Simulation summary

- monoclinic Li$_7$Mn$_4$CoO$_{12}$ (C2, no. 5): PBEsol (remark: not the ground state) lattice constant a 5.021 Å, lattice constant b 8.422 Å, lattice constant c 9.575 Å, density 4.303 g/cm³, mean distance to the nearest neighbour 1.942 Å, β of the conventional cell 98.24 °
- tetragonal MgGeO$_2$ (P4mm, no. 99): rev-vdW-DF2 lattice constant a 3.774 Å, lattice constant c 4.363 Å, density 3.445 g/cm³, mean distance to the nearest neighbour 2.001 Å
- TaSbO5 (I4mm), at 1.5 GPa: PBE lattice constant a 5.314 Å, lattice constant c 9.209 Å, density 4.888 g/cm³, mean distance to the nearest neighbour 1.901 Å, shortest distance from Ta to its first shell of neighbours 1.860 Å, longest distance from Ta to its first shell of neighbours 1.930 Å
- tetragonal Cd$_3$Hg$_2$Se$_5$ (I$\bar{4}$m2, no. 119): PBEsol lattice constant a 4.337 Å, lattice constant c 30.37 Å, density 6.588 g/cm³, mean distance to the nearest neighbour 2.643 Å, shortest distance from Se to its first shell of neighbours 2.639 Å, longest distance from Se to its first shell of neighbours 2.659 Å
- AgAsO2 (C2), +0.5% uniaxial strain along [001]: PBEsol lattice constant a 9.259 Å, lattice constant b 4.448 Å, lattice constant c 6.729 Å, density 5.489 g/cm³, mean distance to the nearest neighbour 1.897 Å, shortest distance from Ag to its first shell of neighbours 2.289 Å
- Cs3CeF6 (Fm-3m): PBE lattice constant a 10.30 Å, density 3.963 g/cm³, mean distance to the nearest neighbour 2.625 Å; vs experiment: a = 9.93 Å (diffraction)
- double perovskite Cs$_2$InSbBr$_6$: PBEsol lattice constant a 11.50 Å, density 4.283 g/cm³, mean distance to the nearest neighbour 3.067 Å, shortest distance from In to its first shell of neighbours 2.956 Å, longest distance from In to its first shell of neighbours 2.956 Å
- monoclinic HfPtS$_4$ (P2/m, no. 10): PBE+D3(BJ) lattice constant a 5.634 Å, lattice constant b 3.590 Å, lattice constant c 5.862 Å, density 7.035 g/cm³, mean distance to the nearest neighbour 2.441 Å, β of the conventional cell 92.31 °
- orthorhombic Ge$_7$Si (Pmm2, no. 25), -3% biaxial strain in the (100) plane: PBEsol lattice constant a 4.073 Å, lattice constant b 7.757 Å, lattice constant c 5.474 Å, density 5.151 g/cm³, mean distance to the nearest neighbour 2.391 Å, shortest distance from Si to its first shell of neighbours 2.363 Å
- monoclinic Ag$_3$In$_3$Bi$_2$ (Pm, no. 6), +1% biaxial strain in the (001) plane: r2SCAN lattice constant a 5.718 Å, lattice constant b 4.599 Å, lattice constant c 7.786 Å, density 9.047 g/cm³, mean distance to the nearest neighbour 2.915 Å, shortest distance from Ag to its first shell of neighbours 2.855 Å
- alpha-quartz SiO$_2$ (P3$_2$21, no. 154), -2% biaxial strain in the (0001) plane: PBEsol lattice constant a 4.859 Å, lattice constant c 5.473 Å, density 2.674 g/cm³, mean distance to the nearest neighbour 1.620 Å, shortest distance from Si to its first shell of neighbours 1.620 Å, longest distance from Si to its first shell of neighbours 1.625 Å; vs experiment: unstrained SiO2 (quartz, P3121): a = 4.913, c = 5.405 Å (298 K); unstrained SiO2 (α-quartz (low quartz), P3121): density = 2.65 g/cm³
- HgZnS2 (P3m1): PBEsol lattice constant a 3.948 Å, lattice constant c 6.578 Å, density 6.173 g/cm³, mean distance to the nearest neighbour 2.378 Å, shortest distance from S to its first shell of neighbours 2.311 Å, longest distance from S to its first shell of neighbours 2.518 Å
- monoclinic SnGe$_5$N$_8$ (Pm, no. 6): r2SCAN lattice constant a 8.122 Å, lattice constant b 3.139 Å, lattice constant c 8.208 Å, density 5.403 g/cm³, mean distance to the nearest neighbour 1.849 Å, β of the conventional cell 119.3 °
- orthorhombic AgMnO$_2$ (Cmcm, no. 63), +2% biaxial strain in the (001) plane: PBEsol lattice constant a 2.946 Å, lattice constant b 5.576 Å, lattice constant c 12.23 Å, density 6.444 g/cm³, mean distance to the nearest neighbour 1.975 Å, shortest distance from Ag to its first shell of neighbours 2.068 Å
- monoclinic SnPt$_3$S$_4$Se$_4$ (P2/m, no. 10): rVV10 lattice constant a 6.477 Å, lattice constant b 3.740 Å, lattice constant c 10.72 Å, density 7.339 g/cm³, mean distance to the nearest neighbour 2.524 Å, β of the conventional cell 90.37 °
- hexagonal Co$_3$In$_6$Al$_3$Ge (P6$_3$/mmc, no. 194): PBE lattice constant a 8.093 Å, lattice constant c 8.250 Å